orthorhombic SrZnO2 (strontium zinc oxide) (space group Pnma, No. 62) / DFT-r2SCAN / volume: 13.7 Å³/atom; vs measured: volume = 13.90 Å³/atom (diffraction)
monoclinic Zr6ScGa2N3 (space group C2/m, No. 12) / DFT-PBEsol / volume: 16.3 Å³/atom
GaAl2P2Sb (space group I-4m2) / DFT-r2SCAN / volume: 23.2 Å³/atom
rhombohedral Ti2ZrMo2 (space group R-3m, No. 166) / MACE-MPA-0 (machine-learned potential) / shear modulus (Hill average): 47.39 GPa / Young's modulus (Hill average): 128.2 GPa / elastic constant C11: 203.1 GPa / elastic constant C12: 111.1 GPa / elastic constant C13: 119.5 GPa / elastic constant C33: 203.7 GPa
VNO (space group P21/c) / PET-MAD-S 1.6 (machine-learned potential) / bulk modulus: 225 GPa
rhombohedral CsZnSb (space group R3m, No. 160) / DFT-HSE06 / theoretical band gap: 1.15 eV
Ga5P2As2Sb (space group R3m) / GFN1-xTB (tight binding) / volume: 24.3 Å³/atom
orthorhombic Ga6AlAsSb6 (space group Imm2, No. 44), -0.5% uniaxial deformation along [100] / DFT-HSE06 / lowest optical phonon at the zone centre (negative if imaginary): 41.40 cm⁻¹
hexagonal InSnSb (space group P6_3mc, No. 186) / DFT (LDA) (remark: doubtful) / density of states within about 0.2 eV of the Fermi level: 0.414 states/eV per atom
orthorhombic Ta3P5 (space group Cmcm, No. 63), +3% isotropic strain within the (010) plane / r2SCAN+SOC / density of states within about 0.4 eV of the Fermi level: 0.463 states/eV per atom
tetragonal ordered Zr0.5Hf0.5Ir3 (space group P4/mmm, No. 123) / MN15-L / density of states within about 0.2 eV of the Fermi level: 0.630 states/eV per atom
rhombohedral YInSTe (space group R3m, No. 160) / DFT (LDA) / hole mass (harmonic mean over directions): 0.212 m_e / shear modulus (Hill average): 18.14 GPa / Young's modulus (Hill average): 47.25 GPa / elastic constant C11: 68.66 GPa / elastic constant C12: 27.26 GPa
cubic Cs2KRhCl6 (space group Fm-3m, No. 225) / DFT-r2SCAN / lattice constant a: 10.65 Å / density: 3.414 g/cm³ / mean distance to the nearest neighbour: 2.701 Å
hexagonal Ti3Ir2CoAl3 (space group P-62m, No. 189) / DFT-HSE06 / bulk modulus: 184 GPa
monoclinic ordered AgBSe0.5Te1.5 (space group C2, No. 5) / r2SCAN0 / theoretical band gap: 2.60 eV
orthorhombic CaIrCu (space group Imma, No. 74), at the lattice parameters of CaIrPd / vdW-DF-cx / density of states within about 0.2 eV of the Fermi level: 0.738 states/eV per atom